Computed values

Calculations on a SnRhZrLi(110) slab (F-43m) (6.8 Å thick) with HISS+SOC yield a calculated smallest direct gap of 0.230 eV.
With HSE06, we obtain for a (001) slab of lutetium orthoniobate (LuNbO<sub>4</sub>) (C2/m) (6.7 Å thick) a calculated smallest direct gap of 5.503 eV.
With HSE12s, we obtain for a Pb<sub>3</sub>S<sub>2</sub>Se(100) slab (P2<sub>1</sub>/m) (14.6 Å thick) a calculated smallest direct gap of 1.162 eV.
With HSE06, we obtain for a (10-11) slab of lanthanum lutetium oxide (LaLuO<sub>3</sub>) (R-3) (9.6 Å thick) a calculated smallest direct gap of 3.976 eV. In experiments on bulk LaLuO3 (perovskite, Pnma), the optical gap is 5.6 eV.
Calculations on a sheet of Hf2S3Se (Pm) (2 layers) with GW (G0W0 from r2SCAN) yield a calculated smallest direct gap of 2.136 eV.
With r2SCAN, we obtain for a NiScLaP<sub>2</sub>(10-10) slab (P6<sub>3</sub>mc) (3.5 Å thick) a calculated smallest direct gap of 0.170 eV.
With GW (G0W0 from r2SCAN), we obtain for a PdAg<sub>2</sub>O<sub>2</sub>(110) slab (C2/m) (8.5 Å thick) a calculated smallest direct gap of 0.941 eV.
With PBEsol, we obtain for a (100) slab of CuAsSe<sub>2</sub> (film thickness ~8 Å, plane indexed on the ordered lattice) a calculated smallest direct gap of 0.546 eV.
Calculations on the (001) surface plane of TlCO2H (Pnna) (11.7 Å thick layer) with HISS+SOC yield a calculated smallest direct gap of 4.535 eV.
With PBEsol, we obtain for a (110) slab of potassium astatide (KAt) (Fm-3m) (12.7 Å thick) a calculated smallest direct gap of 2.743 eV.
With HSE06, we obtain for the (100) surface of GaB4As5 (Imm2) (3.5 Å film) a calculated smallest direct gap of 2.126 eV.
With HSEsol, we obtain for the (100) surface of Rb2PdP2 (Cmcm) (6.5 Å film) a calculated smallest direct gap of 1.151 eV.
Calculations on a nanosheet of SnGeO<sub>3</sub> (P2<sub>1</sub>/c) (2L) with HSE06 yield a calculated smallest direct gap of 3.118 eV and a hole mass (harmonic mean over directions) of 1.029 m_e.
Calculations on the (100) surface of Mg5Se4Te (I-4m2) (8.6 Å film) with HSE06 yield a calculated smallest direct gap of 2.936 eV.
Calculations on In<sub>4</sub>ZnP<sub>4</sub>S (R3m) with HSE06 yield a calculated smallest direct gap of 1.385 eV.
With HSE03, we obtain for a BaSe<sub>2</sub>S(100) slab (P-42<sub>1</sub>m) (10.6 Å thick) a calculated smallest direct gap of 1.806 eV.
With HSEsol, we obtain for an InTlF<sub>3</sub>(110) slab (C2/m) (12.5 Å thick) a calculated smallest direct gap of 3.472 eV.
Calculations on an ordered In<sub>0.5</sub>Ga<sub>1.5</sub>NAs(010) slab (Cm) (7.2 Å thick) with LDA yield a calculated smallest direct gap of 0.516 eV.
With HSE06@PBE, we obtain for 4H-plumbous iodide (P6<sub>3</sub>mc) a calculated smallest direct gap of 2.886 eV. Measurements on PbI2 (P63mc) find a band gap of 2.44 eV (nanostructure, 27 nm, band-edge photoluminescence peak wavelength).
With SOGGA, we obtain for TlCs<sub>2</sub>Cl<sub>5</sub> (I4mm) a calculated smallest direct gap of 2.562 eV.
Calculations on ordered In<sub>0.2</sub>Ga<sub>0.8</sub>P<sub>0.4</sub>As<sub>0.6</sub> (I-4m2) with HISS yield a calculated smallest direct gap of 1.823 eV and a hole mass (harmonic mean over directions) of 0.179 m_e.
With HISS, we obtain for a HgK<sub>2</sub>Te<sub>2</sub>(001) slab (C2/m) (8.4 Å thick) a calculated smallest direct gap of 2.910 eV.
With PBEsol, we obtain for the (001) surface of ScInZnSe3 (P21/m) (9.7 Å film) a calculated smallest direct gap of 1.430 eV.
With r2SCAN, we obtain for a ZnCu<sub>2</sub>I<sub>4</sub>(101) slab (I-42m) (5.3 Å thick) a calculated smallest direct gap of 2.827 eV. In experiments on ZnCu2I4 (I-42m), the band gap is 3.1 eV (film, optical absorption).